DFT results

| crystal | space group | lab value | theory | average volume per atom [Å³/atom] |
|---|---|---|---|---|
| hexagonal Ba3BO3P | P6_3/mmc | volume 22.13 Å³/atom (diffraction) | r2SCAN meta-GGA | 22.4 |
| trigonal Ac2O3 | P-3m1 | volume 18.16 Å³/atom (diffraction) | r2SCAN meta-GGA | 18.3 |
| Pd5Si | C2/m | - | GGA-PBEsol | 14.2 |
| trigonal Pd2Sb3Se | P-3m1 | - | r2SCAN+rVV10 | 22.4 |
| rhombohedral Sr3Ba3Sb2N2 | R-3m | - | r2SCAN meta-GGA | 30.8 |
| orthorhombic Ta16Mg7BiO48 | Fmmm | - | HSE06 hybrid DFT | 11.6 |
| tetragonal Al32Sb16P15N | I-4 | - | HSEsol | 23.6 |
| tetragonal NbOBr2Cl | P-42_1m | - | r2SCAN+rVV10 | 25.2 |
| TbZn2Ga2 | I4/mmm | - | r2SCAN meta-GGA | 17.9 |
| trigonal CdBi4Se7 | P-3m1 | - | HSE06+D3 | 26.4 |
| cubic VC | - | volume 9.14 Å³/atom (diffraction) | r2SCAN meta-GGA | 8.9 |
| tetragonal Zn4Cd8Mg3SrTe16 | I-4 | - | HSEsol | 33.0 |
| cubic Ga5Sc3O12 | Ia-3d | - | HSE06 hybrid DFT | 10.7 |
| triclinic V2P4S13 | P-1 | volume 23.14 Å³/atom (diffraction) | r2SCAN+rVV10 | 23.3 |
| CsSm2CuSe4 | Cmcm | volume 27.88 Å³/atom (diffraction) | r2SCAN meta-GGA | 28.4 |
| tetragonal SnY5Se4 | I4/m | - | r2SCAN+rVV10 | 25.0 |
| tetragonal Ta2Se | P4/nmm | volume 18.67 Å³/atom (diffraction) | r2SCAN meta-GGA | 19.5 |
| cubic PdSrSi | P2_13 | - | r2SCAN meta-GGA | 23.2 |
| stannite SnHgCu2Se4 | - | volume 24.25 Å³/atom (diffraction) | HSE06 hybrid DFT | 24.9 |
| Li2HfWO6 | R3 | - | HSE06 hybrid DFT | 10.6 |
| monoclinic Mo4W3V4 | C2/m | - | r2SCAN meta-GGA | 14.8 |
| rhombohedral Ta11PtN12 | R32 | - | r2SCAN meta-GGA | 10.9 |
| tetragonal Tl3Er5 | I4/mcm | - | r2SCAN+rVV10 | 27.3 |
| CsBiF6 | Fm-3m | CsBiF6 (R-3): volume 18.78 Å³/atom (diffraction) | r2SCAN+rVV10 | 30.3 |
| orthorhombic NiSc2Si3 | Fmmm | - | r2SCAN meta-GGA | 16.2 |
| N6SO2 | C2/c | volume 14.70 Å³/atom (150 K, diffraction) | r2SCAN+rVV10 | 14.1 |
| triclinic MoZr2O6 | P-1 | - | r2SCAN+U | 11.4 |
| triclinic HgAg2SiSe4 | P1 | - | r2SCAN meta-GGA | 25.4 |
| orthorhombic SnNi2Ca | Pmma | - | r2SCAN meta-GGA | 18.2 |
| CdZr4N3 | P63/mmc | - | r2SCAN meta-GGA | 14.7 |
| tetragonal SnPd14Mg | P4/mmm | - | r2SCAN meta-GGA | 15.2 |
| orthorhombic Ti7Li5O16 | Pnnm | - | r2SCAN meta-GGA | 10.4 |